compound; case; theory; me* [m_e]; experiment
tetragonal perovskite BaTiO3; ε_biax = -1.2% in the (110) plane; DFT-PBE; 0.64; BaTiO3 (P4mm): electron mass 6.5 m_e (n-type)
wurtzite InP; ε_biax = -1% in the (11-20) plane; DFT-PBEsol; 0.06; InP (P63mc): electron mass 0.078 m_e (nanostructure, along c, magneto-photoluminescence up to 29 T)